Simulation summary

Within r²SCAN, a (112)-oriented Ni$_{3}$Zn surface in I4/mmm is found to have a γ$_{surf}$ of 1.83 J/m^2.

Within r2SCAN+U+rVV10, Cs$_{3}$CoBr$_{5}$ in Pnma is found to have an atomic volume of 38.2 Å3/atom. Measurements on Cs3CoBr5 (I4/mcm) find a volume of 37.39 Å³/atom (diffraction).

Within r²SCAN, Mg$_{2}$GeSiP$_{4}$ in I$\bar{4}$ is found to have a magnetic moment of 0.00 μB per atom.

Mn3WO6 in R-3 was studied in r2SCAN+U, where its G equals 49 GPa and its Young's modulus equals 133 GPa.

MoRhP in Pnma (compare: mixture) was studied in PBEsol, where its GGA-PBEsol atomic volume equals 13.33 Å3/atom and its E$_{form}$ at the PBEsol level equals -0.697 eV atom⁻¹.

Ni$_{5}$O$_{4}$(AsO$_{4}$)$_{2}$ in P$\bar{1}$ (double counting: following, kelvin: 600) was studied in r2SCAN+DMFT at 600 K with no U on the anions, where its relative DMFT spectral weight of the magnetic ions at the poorer gap edge (taken as 0 for no gap or a gap set by a wide band) equals 0.00 %.

KRuP in P4/nmm was studied in the RPA on formation and cohesion (on r2SCAN's orbitals), where its E$_{f}$ (RPA) equals -0.513 eV atom⁻¹.

monoclinic Cu2SiS3 in Cc was studied in r²SCAN, where its G equals 39 GPa and its Young's modulus equals 103 GPa.

Within r²SCAN, the (001) surface of CoAlSi in P21/m (no spin) is found to have a γ$_{surf}$ of 1.59 J/m^2.

Within r²SCAN, MnAl$_{5}$ in R$\bar{3}$c (without spin polarization) is found to have a formation enthalpy of -0.04 eV atom⁻¹.

CeNi6Zn6 in Immm was studied in revTPSS, where its magnetic moment equals 0.00 μB per atom.

Within r²SCAN, NbAg$_{2}$ in P6/mmm is found to have a mass per unit volume of 9.97 g cm⁻³, a decomposition energy (negative if stable) of 252 meV/atom, a crystal binding energy relative to isolated atoms of 3.79 eV atom⁻¹ and a DOS at the Fermi level of 0.24 per eV per atom.

Ga$_{2}$SiTe in I$\bar{4}$2d was studied in HSEsol, where its formation enthalpy equals -0.19 eV atom⁻¹.

Within PBEsol+DMFT at 600 K with a fixed double counting, paramagnetic, Mn$_{2}$VGa in Fm$\bar{3}$m is found to have a DMFT gap in the paramagnetic phase of 0.0 eV, an effective mass enhancement from dynamical mean-field theory of 3.26, a Sommerfeld constant per formula unit calculated within DMFT of 44.9 mJ/(mol K²), a largest unscreened (instantaneous) local moment along one axis within DMFT of 2.61 Bohr magnetons and a largest long-lived local moment of the paramagnet along a single axis from dynamical mean-field theory of 1.69 Bohr magnetons.

Within r²SCAN, Y$_{2}$Cl$_{3}$ in C2/m is found to have a G of 20 GPa and a Young's modulus of 49 GPa.

As$_{2}$S$_{5}$ in P$\bar{1}$ was studied in r²SCAN, where its bulk modulus B$_{0}$ equals 9 GPa.

Ag$_{2}$HfS$_{3}$ in Cmce was studied in r²SCAN, where its atomic volume equals 20.3 Å3/atom. As measured, it has a volume of 20.21 Å³/atom (diffraction).

CePd2Sn3 in Pbcm, #57 was studied in r²SCAN (remark: the magnetic order is undecided), where its largest site-resolved magnetic moment equals 1.04 Bohr magnetons, its spontaneous magnetization equals 0.00 T, its magnitude of the spin polarization at the Fermi level equals 0.00 % and its energy change from FM to the most stable non-FM ordering equals -1 meV per magnetic atom.

Li$_{3}$P$_{11}$ in Cm was studied in rev-vdW-DF2, where its formation enthalpy equals -0.28 eV atom⁻¹.

The (241) surface of P in C2/m was studied in r2SCAN+D4, where its γ$_{surf}$ equals 0.14 J/m^2.

LiCaAlN2 in P21/c was studied in r²SCAN, where its magnetic moment equals 0.00 μB per atom.

Within r²SCAN, Sr$_{4}$PbO$_{6}$ in R$\bar{3}$c is found to have a formation enthalpy of -2.49 eV atom⁻¹.

Within r²SCAN, MgMnTe$_{2}$ in P$\bar{4}$m2 is found to have a largest site-resolved magnetic moment of 4.38 Bohr magnetons, a spontaneous magnetization of 0.00 T and an energy change from FM to the most stable non-FM ordering of -54 meV per magnetic atom.

Within HSE06, BaW$_{2}$O$_{6}$ in Cmcm is found to have an atomic volume of 13.9 Å3/atom.